silver tetrathioarsenate (Ag3AsS4) (space group No. 31) was studied in r2SCAN, where its lattice parameter along the a axis equals 7.825 Å, its cell parameter along the b axis equals 6.980 Å, its cell length c equals 6.621 Å, its density ρ equals 4.838 g/cm3 and its average nearest-neighbour interatomic distance equals 2.320 Å. In the lab, it shows a = 7.801, b = 6.973, c = 6.567 Å (diffraction, on the paper's own axes).

indium orthoniobate (InNbO4) (space group No. 216) was studied in optB88-vdW, where its V/N equals 30.3 Å³/atom. When InNbO4 (P2/c) is measured, the volume is 11.96 Å³/atom (diffraction).

CsCl-type cobalt monoaluminide was studied in PBEsol, where its V/N equals 11.2 Å³/atom.

Within r2SCAN, MnAu5 (space group No. 189) (under 9 GPa) is found to have a lattice parameter along the a axis of 4.912 Å, a cell length c of 4.686 Å, a density ρ of 17.63 g/cm3, an average nearest-neighbour interatomic distance of 2.809 Å, a minimum first-shell coordination distance d_min of Mn of 2.836 Å and a distance from Mn to its farthest first-shell neighbor of 2.841 Å.

ScCo3B2 (space group No. 191) (+2% [11-20] uniaxial strain) was studied in TM, where its V/N equals 10.1 Å³/atom. Experiment gives unstrained ScCo3B2 (P6/mmm) a volume of 10.27 Å³/atom (diffraction).

ordered In0.2Ga0.8N (space group No. 160) was studied in HSE06, where its calculated lowest direct bandgap equals 1.799 eV. Measurements on In0.2Ga0.8N (alloy, P63mc) find a band gap of 2.66 eV (film, 45 nm, band-edge photoluminescence peak).

Within r2SCAN, Ga5N2As3 (space group No. 160) (under 3 GPa) (remark: without LO-TO splitting) is found to have an ω_max(Γ) of 641 cm⁻¹.

Sr2MgAg (space group No. 99) was studied in PBEsol, where its Debye temperature ΘD from the average sound velocity equals 195.9 K.